First-principles data

| Crystal | Space group | Case | Theory | Enthalpy of formation [eV atom⁻¹] | experiment |
|---|---|---|---|---|---|
| hexagonal GaTe | - | - | optB86b-vdW | -0.3 | GaTe (C2/m): formation enthalpy -78.8 kJ/mol (298 K, calorimetry) |
| cubic SnF3 | Pm-3m, cubic | no spin | DFT-r2SCAN | -2.4 | - |
| tetragonal NbNI | P4/nmm, tetragonal | - | r2SCAN+D4 | -0.8 | - |
| triclinic La2AlNbO6 | P-1, triclinic | - | DFT-r2SCAN | -3.3 | - |
| monoclinic K4CuO4 | C2/m, monoclinic | - | DFT-r2SCAN | -1.2 | - |
| vacancy-ordered double perovskite Rb2TeCl6 | - | - | DFT-PBE | -1.3 | formation enthalpy -1237 kJ/mol (single crystal, 298 K) |
| orthorhombic LiAlS2 | Pmc21, orthorhombic | - | DFT-HSE06 | -1.4 | - |
| beta-ZrNCl | - | - | DFT-HSE06 | -2.0 | - |
| tetragonal Li2ZnSiSe4 | I-4, tetragonal | - | DFT-HSE06 | -1.0 | - |
| CsCrZrF7 | Amm2 | - | r2SCAN+U | -3.5 | - |
| alpha-MoB | - | - | DFT-r2SCAN | -0.5 | formation enthalpy -103.9 kJ/mol, or -0.5384 eV/atom (powder, 298 K) |
| orthorhombic MgSnN2 | Pmc21, orthorhombic | - | DFT-r2SCAN | -0.5 | - |